{"formula": "RbNaSe", "sg": "P4/nmm, no. 129", "xc": "r²SCAN+D4", "remark": "without LO-TO splitting", "top zone-centre optical mode [cm⁻¹]": 201}
{"formula": "BaCaBeSb2", "sg": "Cmc21, no. 36", "case": "+1.6% (100) biaxial strain", "xc": "PBEsol", "remark": "without LO-TO splitting", "top zone-centre optical mode [cm⁻¹]": 356}
{"formula": "LaRhGa3", "sg": "I4mm", "case": "on the lattice of LaRhSi3", "xc": "PBEsol", "remark": "without LO-TO splitting", "top zone-centre optical mode [cm⁻¹]": 290}
{"formula": "AuZn2Ge", "sg": "P63/mmc, no. 194", "xc": "PBEsol", "remark": "without LO-TO splitting", "top zone-centre optical mode [cm⁻¹]": 200}
{"formula": "CdIn2SiN4", "sg": "I-42m", "xc": "PET-OMat-S (machine-learned potential)", "remark": "without LO-TO splitting", "top zone-centre optical mode [cm⁻¹]": 744}
{"formula": "Sn2Se3", "sg": "P-3m1, no. 164", "xc": "LDA", "remark": "without LO-TO splitting", "top zone-centre optical mode [cm⁻¹]": 206}
{"formula": "P", "sg": "P2/m", "case": "+1% uniaxial strain along [010]", "xc": "r²SCAN+D3(BJ)", "remark": "without LO-TO splitting", "top zone-centre optical mode [cm⁻¹]": 471, "experimental value": "unstrained P (orthorhombic A17 black phosphorus, Cmce): highest zone-centre phonon = 467 cm⁻¹ (Raman)"}
{"formula": "Ti2Rh2Co3Ni", "sg": "Fmmm, no. 69", "case": "uniaxial strain ∥ [001]: +2.4%", "xc": "r2SCAN", "remark": "without LO-TO splitting", "top zone-centre optical mode [cm⁻¹]": 285}
{"formula": "FrKF2", "sg": "R-3m, no. 166", "xc": "PBEsol", "remark": "without LO-TO splitting", "top zone-centre optical mode [cm⁻¹]": 238}
{"formula": "6H-SiC", "case": "under biaxial strain of +3% in the (11-20) plane, other dimensions fixed", "xc": "r2SCAN", "remark": "without LO-TO splitting", "top zone-centre optical mode [cm⁻¹]": 885, "experimental value": "unstrained SiC (3-layer polytype, F-43m): highest zone-centre phonon = 795 cm⁻¹ (Raman)"}
{"formula": "Au5InSb", "sg": "P4/mmm, no. 123", "xc": "PBEsol", "remark": "without LO-TO splitting", "top zone-centre optical mode [cm⁻¹]": 141}
{"formula": "NbIrAl2", "sg": "P4/mmm, no. 123", "xc": "LDA", "remark": "without LO-TO splitting", "top zone-centre optical mode [cm⁻¹]": 410}
{"formula": "NbS", "sg": "P-6m2", "xc": "r2SCAN", "remark": "without LO-TO splitting", "top zone-centre optical mode [cm⁻¹]": 365}
{"formula": "Cu3BiS4", "sg": "P-43m", "xc": "PBEsol", "remark": "without LO-TO splitting", "top zone-centre optical mode [cm⁻¹]": 300}
{"formula": "Ni3Al", "sg": "Fm-3m", "xc": "r2SCAN", "remark": "without LO-TO splitting", "top zone-centre optical mode [cm⁻¹]": 336}
{"formula": "MoSi2-type Ti2Pd", "sg": "I4/mmm", "xc": "LDA", "remark": "without LO-TO splitting", "top zone-centre optical mode [cm⁻¹]": 323}